Computed values

According to GGA-PBEsol, NbSi3C2Ge2 [P3m1, trigonal] (at 4 GPa) has an average volume per atom of 14.0 Å³/atom.
At the PET-OMat-S (machine-learned potential) level, FeCoPdCu [Pmmm, orthorhombic] shows an average volume per atom of 12.6 Å³/atom.
According to PET-OMAD-S (machine-learned potential), AuInTeSe [R3m, rhombohedral] has an average volume per atom of 23.7 Å³/atom.
At the GGA-PBE level, Ga2PAs [P-4m2] shows an average volume per atom of 22.6 Å³/atom.
At the PET-OMAD-S (machine-learned potential) level, 2H-aluminum phosphide shows an average volume per atom of 20.5 Å³/atom.
According to AM05, LiGaGe [P6_3mc, hexagonal] (-1% biaxial strain in the (0001) plane) has an average volume per atom of 16.9 Å³/atom. When unstrained LiGaGe (P63mc) is measured, the volume is 17.07 Å³/atom (diffraction).
According to PET-MAD-S 1.6+D3(BJ) (machine-learned potential), 1T-SnSSe has an average volume per atom of 24.4 Å³/atom.
At the r²SCAN level, β-cesium chloride (at 2 GPa) shows an average volume per atom of 38.7 Å³/atom. As measured, CsCl (Fm-3m) at ambient pressure has a volume of 43.24 Å³/atom (diffraction).
According to MACE-MPA-0 (machine-learned potential), Hf7ZrN8 [P-6m2, hexagonal] (-1% biaxial strain in the (10-10) plane) has an average volume per atom of 11.6 Å³/atom.
At the RPBE level, rutile-type silica shows an average volume per atom of 8.2 Å³/atom. In the lab, SiO2 (P42/mnm) shows a volume of 7.75 Å³/atom (diffraction).
According to r²SCAN, B4N3P [P-43m] has an average volume per atom of 7.3 Å³/atom.
According to GGA-PBE, Sc2YN3 [P-3m1, trigonal] has an average volume per atom of 12.6 Å³/atom.
According to MACE-MPA-0 (machine-learned potential), Pb3SSe2 [P-3m1] has an average volume per atom of 29.2 Å³/atom.
At the GGA-PBE level, Ba2CuMn2As4 [Ibam] shows an average volume per atom of 23.5 Å³/atom.
According to r2SCAN+D3(BJ), cubic zinc telluride has an average volume per atom of 27.8 Å³/atom. Measurements on it find a volume of 28.22 Å³/atom (diffraction).
At the MACE-MPA-0+D3(BJ) (machine-learned potential) level, AlCu2InO4 [P-3m1] (-0.8% biaxial strain in the (0001) plane) shows an average volume per atom of 11.8 Å³/atom.
At the RPBE level, Ge2TiSnO6 [I4mm, tetragonal] (at 6 GPa) shows an average volume per atom of 13.4 Å³/atom.
According to GGA-PBEsol, ZrNbCN [P4/mmm, tetragonal] has an average volume per atom of 11.4 Å³/atom.
According to PBE+rVV10L, Sr2TiN2Br2 [I4/mmm] (at 10 GPa) has an average volume per atom of 17.5 Å³/atom.
At the LDA level, CsCl-type MnHg shows an average volume per atom of 15.9 Å³/atom. As measured, it has a volume of 18.21 Å³/atom (diffraction).
According to GGA-PBE, Co4HfZrSi4 [Cmmm, orthorhombic] (+3% uniaxial strain along [010]) has an average volume per atom of 13.6 Å³/atom.
According to r2SCAN+D3(BJ), W2Se3S [Cm] has an average volume per atom of 20.0 Å³/atom.
According to r²SCAN, ZrCd3 [Pm-3m] has an average volume per atom of 21.0 Å³/atom. Experimentally, ZrCd3 (P4/mmm) has a volume of 20.99 Å³/atom (diffraction).
According to MACE-MPA-0 (machine-learned potential), NbRu3O8 [R-3, rhombohedral] has an average volume per atom of 10.4 Å³/atom.